[r2SCAN+U] triclinic Sr6MgW4O18 (P1, no. 1): cell volume per atom = 14.4 Å^3/atom
[r2SCAN meta-GGA] Ba2Zn(BO3)2 (R-3m): cell volume per atom = 12.5 Å^3/atom; vs measured: Ba2Zn(BO3)2 (Pca21): volume 15.12 Å³/atom (diffraction)